Simulation summary

Formula & Space group & System & Method & Remark & Calculated lowest direct band-gap energy E$_{dir}$ [eV] & lab value \\
\hline
rhombohedral Mg$_3$ZnTe$_4$ & R-3m & - & r2SCAN & doubtful: the gap is so narrow that the bands may be crossed or inverted & 0.530 & - \\
Ta2O5 & Cmmm & started as P2/m & HSEsol & - & 4.064 & Ta2O5 (Amm2): band gap 4.0 eV (powder, diffuse reflectance) \\
rhombohedral KAsF$_6$ & R-3 & - & HSE06 & - & 7.606 & - \\
B20 FeSi & - & -0.8% axial strain in the [111] direction & PBEsol & doubtful: the gap is so narrow that the bands may be crossed or inverted & 0.146 & unstrained FeSi (cubic FeSi (B20), P213): smallest direct gap 0.07 eV (single crystal, 7 K, spectroscopic ellipsometry) \\
tetragonal NaMgSb & P4/nmm & biaxial ε$_∥$ = -1.2%, (001) plane & PBE0@PBE & - & 2.361 & - \\
rhombohedral BaTiO$_3$ & R3m & biaxial ε$_∥$ = +3%, (0001) plane & PW91 & - & 3.188 & unstrained BaTiO3 (P4mm): smallest direct gap 3.05 eV (298 K, optical absorption) \\
trigonal Sr$_3$ZrTi$_2$O$_9$ & P-3m1 & - & B3LYP & - & 4.280 & - \\
monoclinic La$_4$Y$_2$O$_9$ & C2/m & biaxial ε$_∥$ = -2.25%, (100) plane & LDA & - & 3.738 & - \\
monoclinic HfTiO$_4$ & P2$_1$/m & biaxial ε$_∥$ = -1.2%, (010) plane & optB88-vdW & - & 3.445 & - \\
cubic LiF & Fm-3m & - & PBEsol & - & 8.981 & band gap 14.2 eV (bulk) \\
trigonal Cs$_2$CuGaCl$_6$ & P-3m1 & - & LDA & - & 0.805 & - \\
α-AlF$_3$ & R-3c & at p = 6 GPa & PBE0@PBE & - & 11.46 & AlF3 (R-3c) at ambient pressure: band gap 11.0 eV (approximate value) \\
Ge$_2$SeTe & - & isolated sheet, uniaxially strained in-plane by +1%, normal to a shortest lattice vector & LDA+SOC & - & 0.688 & - \\
monoclinic AsCl$_5$ & P2$_1$/c & - & r2SCAN+D3(BJ) & - & 1.938 & - \\
orthorhombic SnGeTe$_2$ & Pmn2$_1$ & - & rVV10 & - & 0.383 & - \\
trigonal PbSi$_5$C$_6$ & P3m1 & biaxial ε$_∥$ = -1.2%, (0001) plane & PBE & doubtful: the gap is so narrow that the bands may be crossed or inverted & 0.700 & - \\
GaAlAs2 & P-4m2 & -4.5% biaxial strain in the (001) plane & GW (G₀W₀@PBE) & - & 1.971 & - \\
TiSSe & - & isolated sheet & SCAN & - & 0.893 & - \\
monoclinic Sn$_3$Ge$_3$N$_8$ & Pm & biaxial ε$_∥$ = +3%, (001) plane & HSE06@PBE & - & 1.937 & - \\
tetragonal Ba$_2$ZrTiO$_6$ & P4mm & - & HSE06 & - & 3.897 & - \\
tetragonal Cu$_3$Al$_3$N$_2$F$_6$ & P-4m2 & at p = 2 GPa & PBE & doubtful: the gap is so narrow that the bands may be crossed or inverted & 0.161 & - \\
tetragonal InAlP$_2$ & P-4m2 & -2% axial strain in the [001] direction & B3PW91 & - & 2.954 & Al0.5In0.5P (alloy, F-43m): smallest direct gap 2.69 eV (film, 5 K) \\
InGa2AlP4 & P-4m2 & - & GLLB-SC & - & 2.396 & - \\
matlockite-type SrFBr & - & - & HSE06@PBE & - & 6.402 & - \\
monoclinic Li$_5$TaO$_5$ & C2/m & - & GW (G₀W₀@PBE) & - & 5.936 & - \\
PI3 & P63 & - & HSE06@PBE & - & 2.773 & - \\
trigonal SnSi$_3$O$_8$ & P3 & biaxial ε$_∥$ = +3%, (0001) plane & HSE06@PBE & - & 5.238 & - \\
orthorhombic GeS & Pnma & biaxial ε$_∥$ = +3%, (100) plane & PBE+D2 & - & 1.498 & unstrained GeS (Pnma): smallest direct gap 1.6 eV (single crystal, room-temperature absorption) \\
InGaAl2N4 & P3m1 & +2% biaxial strain in the (0001) plane & HSEsol & - & 2.310 & - \\
tetragonal perovskite PbTiO$_3$ & - & +2.4% axial strain in the [100] direction & GW (G₀W₀@PBE) & - & 4.396 & - \\
tetragonal RbAgO & I4/mmm & biaxial ε$_∥$ = -1.5%, (001) plane & PBE & - & 1.442 & - \\
Mo4SSe3Te4 & Pm & -2.4% uniaxial strain along [010], other dimensions held & rev-vdW-DF2 & - & 0.874 & - \\